Calculated properties

According to r2SCAN, Hf$_{9}$Ta$_{2}$NbO$_{3}$ (space group P-3m1, trigonal) (-2.25% strain applied along the [0001] axis) has an electronic density of states near the Fermi level (within about 0.4 eV) of 0.549 states/eV per atom, a strain energy of 8.255 meV atom⁻¹ and a tension-positive uniaxial stress of -6.671 GPa.
At the r2SCAN level, Hf$_{2}$ZrNi$_{4}$P$_{4}$ (space group I-42m, tetragonal) shows an electronic density of states near the Fermi level (within about 0.4 eV) of 0.424 states/eV per atom.
According to HSE06, γ-Cu$_{9}$In$_{4}$ (at 10 gigapascals) has an electronic density of states near the Fermi level (within about 0.4 eV) of 0.138 states/eV per atom.
According to r2SCAN+rVV10, HfZrTi$_{2}$S$_{4}$Se$_{4}$ (space group C2/m, monoclinic) has an electronic density of states near the Fermi level (within about 0.4 eV) of 0.288 states/eV per atom.
In experiments on unstrained NpGa3 (Pm-3m), the ordered moment is 1.5 μB (for Np, Mössbauer spectroscopy). At the optB86b-vdW level, NpGa$_{3}$ (space group P4/mmm, tetragonal) (+2.25% strain applied along the [110] axis) (remark: not the ground state) shows an electronic density of states near the Fermi level (within about 0.4 eV) of 1.664 states/eV per atom and a maximum atom-resolved spin moment of 3.485 μB.
At the LDA level, Si7C5Ge2 (space group R3m) (at 4 GPa) shows an electronic density of states near the Fermi level (within about 0.4 eV) of 0.189 states/eV per atom.
At the revTPSS level, SrMoW$_{5}$S$_{8}$ (space group P1, triclinic) shows an electronic density of states near the Fermi level (within about 0.4 eV) of 0.427 states/eV per atom.
According to PBEsol, sigma-Ta$_{2}$Al ((001)-plane biaxial strain: -2.4%) has an electronic density of states near the Fermi level (within about 0.4 eV) of 0.600 states/eV per atom, a strain energy of 24.36 meV atom⁻¹ and an avg. in-plane stress (+ = tension) of -10.09 GPa.
According to r2SCAN+D3(BJ), TaB$_{2}$F$_{8}$ (space group C2/m, monoclinic) has an electronic density of states near the Fermi level (within about 0.4 eV) of 0.424 states/eV per atom.
According to PBEsol, In5BN5P (space group Cm) has an electronic density of states near the Fermi level (within about 0.4 eV) of 0.039 states/eV per atom.
According to HSE06, Nb$_{6}$Cr$_{5}$Ni (space group Immm, orthorhombic) (using the Nb$_{6}$Mo$_{5}$Ni cell parameters) has an electronic density of states near the Fermi level (within about 0.4 eV) of 0.705 states/eV per atom.
According to r2SCAN, TaNb$_{3}$Co$_{4}$P$_{4}$ (space group Pm, monoclinic) (+4.5% shear, axes [100] and [001]) (remark: doubtful: the average over energy may be far from the value at the Fermi level itself, and can even change the other way) has an electronic density of states near the Fermi level (within about 0.4 eV) of 0.669 states/eV per atom.
According to r2SCAN+rVV10, Hf$_{5}$PbSe$_{8}$ (space group C2/m, monoclinic) (+2% (100) biaxial strain, out-of-plane dimension fixed) has an electronic density of states near the Fermi level (within about 0.4 eV) of 0.461 states/eV per atom, a strain energy of 8.720 meV atom⁻¹ and an avg. in-plane stress (+ = tension) of 2.851 GPa.
At the OFR2 level, Hf$_{2}$Zr$_{2}$NbS$_{10}$ (space group P3m1, trigonal) (at 1 gigapascals) shows an electronic density of states near the Fermi level (within about 0.4 eV) of 0.208 states/eV per atom.
According to r2SCAN+rVV10, NbZrPt2S8 (space group C2/m) has an electronic density of states near the Fermi level (within about 0.4 eV) of 0.240 states/eV per atom.
According to r2SCAN, Zr$_{4}$Ni$_{4}$LiAg (space group P4/mbm, tetragonal) has an electronic density of states near the Fermi level (within about 0.4 eV) of 0.735 states/eV per atom and a configurational energy (P4/m ordering taken as zero) of 4.578 meV atom⁻¹.
At the HSE06 level, ZrCoGe (space group Pnma) (+2% uniaxial strain along [010]) shows an electronic density of states near the Fermi level (within about 0.4 eV) of 0.464 states/eV per atom, a strain energy of 3.936 meV atom⁻¹ and a tension-positive uniaxial stress of 4.287 GPa.
At the optB88-vdW level, Cd$_{3}$S$_{2}$Te (space group P-3m1, trigonal) shows an electronic density of states near the Fermi level (within about 0.4 eV) of 0.202 states/eV per atom.
At the LDA level, Ga$_{3}$Se$_{3}$S (space group R-3m, rhombohedral) shows an electronic density of states near the Fermi level (within about 0.4 eV) of 0.271 states/eV per atom, a Hill-averaged shear modulus G$_{H}$ of 20.75 GPa, a VRH Young's modulus of 56.77 GPa, a stiffness matrix element C11 of 103.8 GPa, a stiffness matrix element C12 of 53.53 GPa and a stiffness matrix element C13 of 52.13 GPa.
At the r2SCAN-L level, HfMoSn$_{2}$S$_{8}$ (space group C2/m, monoclinic) ((001)-plane biaxial strain: -0.8%) shows an electronic density of states near the Fermi level (within about 0.4 eV) of 0.452 states/eV per atom.
At the vdW-DF2 level, GeC$_{2}$P$_{4}$ (space group Pn-3m, cubic) shows an electronic density of states near the Fermi level (within about 0.4 eV) of 0.908 states/eV per atom.
At the mBEEF level, Fe$_{10}$Si (space group C2/m, monoclinic) (moments aligned ferromagnetically) shows an electronic density of states near the Fermi level (within about 0.4 eV) of 0.625 states/eV per atom, a spin polarization P close to the Fermi level of -13.20 % and a maximum atom-resolved spin moment of 2.463 μB.
At the LDA level, Sr$_{2}$Cu$_{2}$O$_{5}$ (space group Pbam, orthorhombic) shows an electronic density of states near the Fermi level (within about 0.4 eV) of 0.634 states/eV per atom.
According to HSE12s, Nb5Ge3 (space group I4/mcm) (+1% biaxial strain in the (100) plane, other dimensions held) has an electronic density of states near the Fermi level (within about 0.4 eV) of 0.364 states/eV per atom.
According to optB88-vdW, Sn5Pb4Si3 (space group P3m1) (at 0.5 GPa) has an electronic density of states near the Fermi level (within about 0.4 eV) of 0.225 states/eV per atom.
According to rev-vdW-DF2, TaNb$_{2}$WSe$_{8}$ (space group P-6m2, hexagonal) has an electronic density of states near the Fermi level (within about 0.4 eV) of 0.582 states/eV per atom.
According to LDA, Mn$_{5}$B$_{6}$ (space group Cmmm, orthorhombic) (non-spin-polarized) has an electronic density of states near the Fermi level (within about 0.4 eV) of 1.081 states/eV per atom.
At the LDA level, Hf$_{2}$Ta$_{2}$S$_{5}$Se$_{3}$ (space group P3m1, trigonal) (at 3 gigapascals) shows an electronic density of states near the Fermi level (within about 0.4 eV) of 0.355 states/eV per atom.
According to r2SCAN, Sr$_{3}$Ag$_{2}$Zn$_{2}$Sb$_{4}$ (space group P-3m1, trigonal) (+6.75% shear, axes [1-100] and [0001]) has an electronic density of states near the Fermi level (within about 0.4 eV) of 0.067 states/eV per atom, a strain energy of 7.448 meV atom⁻¹ and a shearing stress of 1.287 GPa.
According to WC, Ni$_{3}$Se$_{4}$ (space group Fd-3m, cubic) ((001)-plane biaxial strain: +1.5%) has an electronic density of states near the Fermi level (within about 0.4 eV) of 0.661 states/eV per atom.
According to optPBE-vdW, Sc$_{3}$TiN$_{4}$ (space group P2/c, monoclinic) has an electronic density of states near the Fermi level (within about 0.4 eV) of 0.228 states/eV per atom.
At the optPBE-vdW level, pyrite-type PdSe$_{2}$ shows an electronic density of states near the Fermi level (within about 0.4 eV) of 0.585 states/eV per atom, a Hill-averaged shear modulus G$_{H}$ of 17.22 GPa, a VRH Young's modulus of 48.23 GPa, an energy relative to the 1T phase of 25.46 meV atom⁻¹, a Voigt-Reuss-Hill Poisson ratio ν$_{VRH}$ of 0.401 and a longitudinal sound velocity v$_{l}$ (polycrystalline) of 3.856 km s⁻¹.